First-principles data

When CdSiAs2 (I-42d) is measured, the formation enthalpy is -74.5 kJ/mol. We ran r²SCAN on chalcopyrite CdSiAs2 and found that its formation energy is -0.20 eV per atom.

When BiB3O6 [Pna21, no. 33] is calculated with r²SCAN, the shear modulus is 113 GPa and the Young's modulus is 270 GPa.

We ran Boltzmann equation in r2SCAN+U on spinel MgCr2O4 (temperature: 300) (remark: without scattering by spins) and found that its mean lattice thermal conductivity at 300 K by the Boltzmann equation in r2SCAN+U is 58.14 W/(m K), its lattice thermal conductivity in r2SCAN+U at 300 K in the worst direction is 58.1 W/(m K) and its ratio of the best direction's lattice thermal conductivity to the worst's at 300 K by the Boltzmann equation in r2SCAN+U is 1.00.

When Mg3PN [Pm-3m] is calculated with r²SCAN, the volume is 14.2 Å³ per atom.

We ran derived from AMSET without the carriers' screening of phonons (r2SCAN's bands fitted to HSE06's, with spin-orbit coupling), and from the phonons' Boltzmann equation (r2SCAN+rVV10) on YInTeSe [R3m, no. 160] (temperature: 300) and found that its peak figure of merit with electrons at 300 K for the calculated lattice is 0.22.

When MnAlSi [Fdd2, no. 43] is calculated with Meep, on r2SCAN+rVV10 with the gap of HSE06 (remark: a lower bound), the wire-grid extinction ratio at 365 nm is 67.6 dB.

When MnPd2 [Immm, no. 71] is calculated with r²SCAN, the volume is 14.9 Å³ per atom.

We ran r²SCAN on Al2IrO6 [P42/mnm, no. 136] (remark: only rough, in a semimetal) and found that its ratio of the second-greatest to the greatest of the three principal plasma energies is 0.93.

When GaP [P63/mmc, no. 194] is calculated with r²SCAN, the net magnetic moment is 0.00 μB per atom.

We ran r²SCAN on LiPdTe2 [R-3m, no. 166] and found that its volume is 23.4 Å³ per atom.

In the lab, AsP (alloy, Cmce) shows a band gap of 0.23 eV (FTIR absorption). When AsP [Pnma, no. 62] is calculated with HSE, the computed least direct gap is 0.61 eV.

We ran r2SCAN+rVV10 on AgScTe2 [P3m1, no. 156] and found that its shear modulus is 14 GPa and its Young's modulus is 38 GPa.

When alpha-LiFeO2-type LiInO2 is calculated with r²SCAN, the electronic permittivity behind the polarons is 3.96 and the static permittivity behind the polarons is 21.7.

We ran r²SCAN on ZnGa4Se5 [P-3m1, no. 164] and found that its computed Kane energy of the transition across the least direct gap is 2.61 eV.

We ran Boltzmann equation in r2SCAN+U on CaCo6O12 [P-1, no. 2] (temperature: 300) (remark: without scattering by spins) and found that its mean lattice thermal conductivity at 300 K by the Boltzmann equation in r2SCAN+U is 28.44 W/(m K), its lattice thermal conductivity in r2SCAN+U at 300 K in the worst direction is 3.57 W/(m K) and its ratio of the lattice thermal conductivity in r2SCAN+U at 300 K in the best direction to that in the worst is 12.1.

We ran r2SCAN's bands fitted to HSE06's (with spin-orbit coupling) on α-GeTe and found that its band gap of the bands used, in HSE06 with spin-orbit coupling is 0.61 eV.